Within PET-MAD-S 1.6 (machine-learned potential), MgZn₃O₄ (space group P3m1) (+1% biaxial strain in the (0001) plane) is found to have a volume of 11.9 Å³/atom.
Within MACE-MPA-0+D3(BJ) (machine-learned potential), BiAlO₃ (space group R3̄c) is found to have a volume of 10.9 Å³/atom.
HfTiSi₂C₄ (space group P3m1) was studied in PET-OMAD-S (machine-learned potential), where its volume equals 12.3 Å³/atom.
Within MACE-MPA-0 (machine-learned potential), NiFe (space group I4₁/amd) is found to have a volume of 11.5 Å³/atom. Experimentally, NiFe (P4/mmm) has a volume of 11.49 Å³/atom (diffraction).
Within r2SCAN, orthorhombic-II ZrO₂ is found to have a volume of 10.1 Å³/atom. Experimentally, ZrO2 (P21/c) has a volume of 11.88 Å³/atom (diffraction).
Ta₃Mo₃N₄ (space group P4mm) (+1% uniaxial strain along [110]) was studied in r2SCAN, where its volume equals 11.6 Å³/atom.
Within MACE-MPA-0 (machine-learned potential), AgSbSeTe (space group P3m1) (+2% biaxial strain in the (0001) plane) is found to have a volume of 27.7 Å³/atom.
HVO₂ (space group Cmcm) was studied in PBEsol, where its volume equals 8.4 Å³/atom.
Pb₂TiSnO₆ (space group Fm3̄m) (+2% uniaxial strain along [110]) was studied in BLYP, where its volume equals 14.0 Å³/atom.
Within PET-MAD-S 1.6 (machine-learned potential), Al₅GaP₆ (space group P31m) (-0.8% biaxial strain in the (0001) plane) is found to have a volume of 20.3 Å³/atom.
In₄PO₄I (space group C2/m) was studied in PBEsol, where its volume equals 18.8 Å³/atom.
c-BN (-1% biaxial strain in the (001) plane) was studied in PBE, where its volume equals 5.9 Å³/atom. Experimentally, unstrained BN (F-43m) has a volume of 5.91 Å³/atom (diffraction).